We ran HSE06 hybrid DFT on delafossite CuScO2 in No. 166 (+1.5% (11-20) biaxial strain) and found that its strain along the (11-20) plane normal is -1.035 %.
When InZnNO in No. 26 is calculated with B3PW91, the calculated direct band gap is 1.646 eV.
When the tantalum indium selenide TaInSe2 in No. 187 is calculated with HSE06 hybrid DFT, the N(E) within ~0.2 eV of EF is 0.353 states/eV per atom and the average vF is 5.833 10⁵ m/s.
We ran SevenNet-l3i5 (machine-learned potential) on Ga3InP2Sb2 in No. 6 (uniaxial [100] strain of -4.5%) and found that its frequency of the lowest Γ-point optical mode (negative values denote imaginary frequencies) is 36.58 1/cm.
We ran r2SCAN meta-GGA on the W-Rh compound WRh in No. 51 and found that its bulk modulus B0 is 314 GPa.
When Ge4SnTe5 in No. 71 is calculated with DFT (PBEsol), the mean atomic volume is 26.8 A^3/atom.
We ran optB88-vdW on L10 CoPt in P4/mmm (+2% uniaxial strain along [001], other dimensions held) and found that its total magnetic moment per atom is 1.11 Bohr magnetons per atom. Experiment gives unstrained CoPt (P4/mmm) a net moment of 1.2 μB/atom.
When Cs4BeAs2 in R-3m is calculated with r2SCAN meta-GGA, the mean atomic volume is 43.6 A^3/atom.
We ran vdW-DF-C09 on the mercury zinc telluride HgZn4Te5 in No. 160 (uniaxial [1-100] strain of -1.5%) and found that its mean atomic volume is 29.0 A^3/atom.
When the Ti-Ru-Ni compound Ti2Ru3Ni in No. 166 is calculated with PET-OMat-S (machine-learned potential), the Voigt–Reuss–Hill shear modulus is 65.36 GPa, the VRH Young's modulus is 177.2 GPa, the elastic constant C11 is 313.7 GPa, the elastic constant C12 is 197.6 GPa, the elastic constant C13 is 125.0 GPa and the elastic constant C33 is 324.9 GPa.
We ran mBEEF on Zn2Cd3S3Se2 in No. 160 and found that its mean atomic volume is 24.7 A^3/atom.
When the vanadium cobalt germanide VCoGe in No. 194 ((0001) in-plane biaxial strain of -2.4%, no out-of-plane cell relaxation) is calculated with DFT (PBEsol) (remark: without LO-TO splitting), the maximum zone-center phonon frequency (no LO-TO splitting) is 340 1/cm.
We ran HSE06+BSE on YLi2O6I in No. 148 (at 8 GPa) and found that its binding energy of the lowest zero-momentum exciton is 1.590 eV, its first bright exciton energy EX is 4.552 eV and its BSE refractive index at 589 nm is 1.950.
We ran WC+SOC on the Lu-Y-In-Ga compound LuYInGa in No. 99 (remark: doubtful) and found that its N(E) within ~0.2 eV of EF is 0.600 states/eV per atom and its average vF is 4.332 10⁵ m/s.
When the Nb-Mo-Al-Sn compound Nb3Mo3AlSn in No. 146 is calculated with optB86b-vdW, the mean atomic volume is 16.9 A^3/atom.
When Sn4SSeTe2 in R-3m (at 6 GPa) is calculated with DFT-LDA, the frequency of the lowest Γ-point optical mode (negative values denote imaginary frequencies) is 59.14 1/cm.